Simulation summary

Mn3S4 in P-1, No. 2 was studied in DFT (r2SCAN), where its volume equals 18.3 Å³ per atom. K2LiAsS4 in Fddd, No. 70 was studied in r2SCAN+rVV10, where its volume equals 26.3 Å³ per atom. La3MgN in Cmmm, No. 65 was studied in r2SCAN+rVV10, where its volume equals 27.6 Å³ per atom. Within DFT (r2SCAN), La4IrPtAu2 in P2/m, No. 10 is found to have a volume of 28.3 Å³ per atom. Experiment gives Li2Cu5Si4O14 (P-1) a volume of 10.82 Å³/atom (diffraction). Within DFT (r2SCAN), Li2Cu5Si4O14 in P-1, No. 2 is found to have a volume of 10.8 Å³ per atom. As measured, HoPd2Sn (Fm-3m) has a volume of 18.84 Å³/atom (diffraction). Heusler HoPd2Sn was studied in DFT (r2SCAN), where its volume equals 18.9 Å³ per atom. Ba2Ni2Cu in Immm was studied in DFT (r2SCAN), where its volume equals 23.6 Å³ per atom. LaCoIrSn2 in P4/nmm was studied in DFT (r2SCAN), where its volume equals 21.1 Å³ per atom. Within r2SCAN+U+rVV10, PbSnVCl6 in P-31c, No. 163 is found to have a volume of 27.2 Å³ per atom. C9H20ClO3PV in P-1, No. 2 was studied in r2SCAN+rVV10, where its volume equals 8.8 Å³ per atom. Mn12P5 in I4/m, No. 87 was studied in DFT (r2SCAN), where its volume equals 12.3 Å³ per atom. Within r2SCAN+rVV10, HfNb2Te4Se2 in P3m1, No. 156 is found to have a volume of 27.8 Å³ per atom. Within r2SCAN+rVV10, BaAuBi2 in Cmcm, No. 63 is found to have a volume of 32.3 Å³ per atom. Within DFT (r2SCAN), Sc2AuAl2 in P4/mbm, No. 127 is found to have a volume of 19.2 Å³ per atom. In experiments on SbCl5 (P21/c), the volume is 27.27 Å³/atom (diffraction). Within r2SCAN+rVV10, SbCl5 in P21/c is found to have a volume of 26.9 Å³ per atom. Tl2CoCr2Se6 in C2/m, No. 12 was studied in DFT (r2SCAN), where its volume equals 23.7 Å³ per atom. As measured, La2Cu2In (P4/mbm) has a volume of 24.39 Å³/atom (diffraction). Within DFT (r2SCAN), La2Cu2In in P4/mbm, No. 127 is found to have a volume of 24.3 Å³ per atom. Within r2SCAN+U, CrUF6 in C2/m, No. 12 is found to have a volume of 18.5 Å³ per atom. Rb2LiSbS4 in Fddd, No. 70 was studied in r2SCAN+rVV10, where its volume equals 29.4 Å³ per atom. Within DFT (r2SCAN), Sr2MgRh3Zn4 in P-4m2, No. 115 is found to have a volume of 19.5 Å³ per atom. Within DFT (r2SCAN), NbCo3In2 in P4/mmm, No. 123 is found to have a volume of 15.1 Å³ per atom. Cu2AuZn2 in P4/mbm, No. 127 was studied in DFT (r2SCAN), where its volume equals 13.6 Å³ per atom. Within DFT (r2SCAN), AgZn14Ga in Amm2, No. 38 is found to have a volume of 14.9 Å³ per atom. Experimentally, CH6LiN5O5 (P21/c) has a volume of 10.04 Å³/atom (200 K, diffraction). CH6LiN5O5 in P2_1/c, No. 14 was studied in r2SCAN+rVV10, where its volume equals 9.5 Å³ per atom.